Calculated properties

Ag3In (#25) / GGA-PBEsol / cell volume per atom 18 Å³ per atom [measured: Ag3In (Pm-3m): volume = 17.79 Å³/atom (diffraction)]